First-principles data

Compound  Symmetry  Method  Phonon-limited resistivity at 300 K [μΩ cm]  observed
Li-Ag-Pb compound Li2AgPb  F-43m  DFT-r2SCAN  12.0  -
Sc-Pt-In compound ScPtIn  P-62m  PBEsol with spin–orbit coupling  63.0  -
Sc3Ru2Zn  P4/mmm  DFT-r2SCAN  11.0  -
molybdenum phosphide MoP2  Cmc2_1  DFT-r2SCAN  40.0  resistivity 25.78 μΩ cm (orthorhombic Cmc21, single crystal, 300 K, four-probe resistivity)
Ta-W compound TaW  Cmmm  PBEsol with spin–orbit coupling  6.9  -
tungsten phosphide WP2  Cmc2_1  DFT-r2SCAN  34.0  -
HfTa2C3  Immm  DFT-r2SCAN  18.0  -
stage-1 C6Eu  -  DFT-PBEsol  37.0  resistivity 50 μΩ cm (stage-1 graphite intercalation compound, in the basal plane, 298 K)
Ta-W compound TaW3  Immm  DFT-r2SCAN  4.3  -
Tm-Pt-In compound TmPtIn  P-62m  DFT-r2SCAN  39.0  -
chromium arsenide CrAs  P6_3/mmc  DFT-PBEsol  55.0  -
Lu-Rh-Al compound LuRhAl  Pnma  DFT-r2SCAN  39.0  -
hcp Mg  P6_3/mmc  DFT-r2SCAN  4.1  resistivity 4.35 μΩ cm (293 K, electrical conductivity)
magnesium platinum arsenide MgPt5As  P4/mmm  PBEsol with spin–orbit coupling  22.0  -
nickel zirconium antimonide Ni2ZrSb  P6_3/mmc  PBEsol with spin–orbit coupling  53.0  -
fluorite O2Pa  -  PBEsol with spin–orbit coupling  48.0  -
La-Sn compound La3Sn7  Cmmm  DFT-r2SCAN  83.0  -
Ca-Cu-Zn compound Ca4Cu3Zn  Pmm2  DFT-r2SCAN  17.0  -
tantalum nitride Ta4N5  I4/m  DFT-r2SCAN  78.0  -
Y4Co3Ga16  P4/mmm  DFT-r2SCAN  26.0  -
Ca-Rh-Al compound Ca2Rh2Al  Immm  DFT-r2SCAN  13.0  -
LaRhGe2  Cmcm  DFT-r2SCAN  31.0  -
NdPt5  P6/mmm  DFT-r2SCAN  22.0  -